RbAgPo (P4/nmm); DFT-r2SCAN; formation energy per atom: -0.6 eV per atom
Co4Si (I4/m); BEEF-vdW; density of states within about 0.2 eV of the Fermi energy: 1.309 states/eV per atom; spin polarization near the Fermi level: -61.92 %; largest local spin magnetic moment μ_spin: 1.245 μ_B
beta-Co2As2O7 (C2/m); SevenNet-0 (machine-learned potential) (remark: without LO-TO splitting); highest-frequency Γ mode without LO–TO splitting: 827 cm⁻¹
MgAgPdAu (Pmmm); PET-OMAD-S (machine-learned potential); V/N: 16 Å³ per atom
Sr2Mg3AsP7 (Cm); AK13; average electronic part of the relative permittivity: 7.861; polarization-averaged long-wavelength refractive index: 2.804
CsKTe (F-43m); DFT-r2SCAN; highest phonon frequency at q = 0 for the cell used in the calculation: 97.34 cm⁻¹
Nb2WC2 (R3m); r2SCAN+SOC; density of states within about 0.2 eV of the Fermi energy: 0.494 states/eV per atom; unscreened plasma energy averaged over polarisation directions: 5.905 eV; basal-plane Drude plasma energy ħω_p: 5.502 eV; ω_p ∥ c: 6.639 eV; ρ × λ (directional average): 8.568 10⁻¹⁶ Ω m²; ρλ perpendicular to the c-axis: 9.488 10⁻¹⁶ Ω m²
MgLa2HfO6 (R-3); r2SCAN+D3(BJ); low-frequency dielectric constant: 71
LaAlTa2O8 (Imm2); DFT-r2SCAN; V/N: 13 Å³ per atom
Hg2CuSbS4 (I-42m); PET-OMAD-S (machine-learned potential); formation energy per atom: -0.1 eV per atom
Sr4H3F5 (P-43m); DFT-r2SCAN; density: 3.797 g/cm^3; mean nearest-neighbor separation: 2.514 Å; unit-cell parameter a: 5.810 Å; mean interatomic distance between fluorine and its 4 nearest neighbouring atoms: 2.515 Å; mean interatomic distance between hydrogen and its 4 nearest neighbouring atoms: 2.518 Å
vacancy-ordered double perovskite Rb2SnBr6 (Fm-3m); DFT-PBEsol; V/N: 33 Å³ per atom
V2MoO8 (Cmm2); DFT-r2SCAN; largest V–ligand distance in the first coordination shell: 2.006 Å
Al5BN6 (P31m), under uniaxial strain of +3% in the [0001] direction, other dimensions fixed; DFT-HSE06; calculated bandgap: 5.8 eV
InGa4N5 (I-4); DFT-r2SCAN; lowest optical-branch frequency at the BZ center (negative for an imaginary mode): 160.5 cm⁻¹; average κ_L at 300 K: 80.50 W/(m·K); phonon thermal conductivity κ_ph in the plane normal to c at 300 K: 81.10 W/(m·K); κ_L along the c axis at 300 K: 79.31 W/(m·K); mean phonon thermal conductivity κ_ph at 300 K, excluding phonon-isotope scattering: 89.80 W/(m·K) [measured: InGa4N5 (alloy, P63mc): thermal conductivity 4.7 W/(m K) (film, doped, 125 nm, along c, 295 K, time-domain thermoreflectance)]
Al3PAs2 (Imm2), +3% biaxial strain in the (001) plane, other dimensions held; DFT-PBEsol; calculated bandgap: 1.3 eV
Cd2Al (Cmmm); r2SCAN+rVV10; density of states within about 0.2 eV of the Fermi energy: 0.305 states/eV per atom
Mg6Ag2Pd (P-3m1); DFT-r2SCAN; V/N: 19 Å³ per atom
La2AuZnSi2 (P-6m2); DFT-r2SCAN (remark: without LO-TO splitting); highest-frequency Γ mode without LO–TO splitting: 301 cm⁻¹
Au5Cu (P4/mmm); DFT-PBEsol; V/N: 16 Å³ per atom
K2SrSnS4 (I-42m), (001)-plane biaxial strain: -1.5%; WC; V/N: 25 Å³ per atom
B2 CoGa, under 3 GPa; DFT-HSE06; V/N: 11 Å³ per atom [measured: CoGa (Pm-3m) at ambient pressure: volume 11.92 Å³/atom (diffraction)]
Zr2NiSb (Amm2); DFT-HSE06; transverse elastic wave velocity in the polycrystal: 2.871 km/s; Debye temperature derived from elastic moduli: 354.3 K
HfSnSSe3 (P3m1), at 4 GPa; TASK; calculated bandgap: 0.9 eV
NbB2 (R-3m); DFT-r2SCAN; density of states within about 0.2 eV of the Fermi energy: 0.489 states/eV per atom; mean magnitude of the group velocity on the Fermi surface: 4.978 10⁵ m/s; isotropic shear modulus μ (Hill approximation): 154.0 GPa; modulus of elasticity (Hill average): 380.4 GPa; elastic stiffness coefficient c11: 379.1 GPa; elastic stiffness coefficient c12: 164.0 GPa [measured: NbB2 (P6/mmm): Young's modulus 630 GPa]
YAgHfS4 (Imma); DFT-r2SCAN; V/N: 23 Å³ per atom
NiAg5 (Cmmm), (001)-plane biaxial strain: -0.75%; EAM (force field); lowest optical-branch frequency at the BZ center (negative for an imaginary mode): 95.80 cm⁻¹
MgLaNi2Zn2 (P-3m1); rev-vdW-DF2; density of states within about 0.2 eV of the Fermi energy: 0.497 states/eV per atom
MgCdSe2 (P-4m2); PET-OMat-S (machine-learned potential) (remark: without LO-TO splitting); highest-frequency Γ mode without LO–TO splitting: 301 cm⁻¹
LiBeSb (F-43m); DFT-r2SCAN; calculated minimum direct energy gap: 2.223 eV
FrRbLuInI6 (F-43m); DFT-PBEsol; m_h* (harmonic average over directions): 0.451 mₑ; highest phonon frequency at q = 0 for the cell used in the calculation: 128.8 cm⁻¹
Sr2YNbO6 (C2/m), constrained to the Sr2ScNbO6 lattice; DFT-HSE06; calculated minimum direct energy gap: 5.148 eV [measured: unstrained Sr2YNbO6 (P21/c): band gap 3.9 eV (powder, diffuse reflectance)]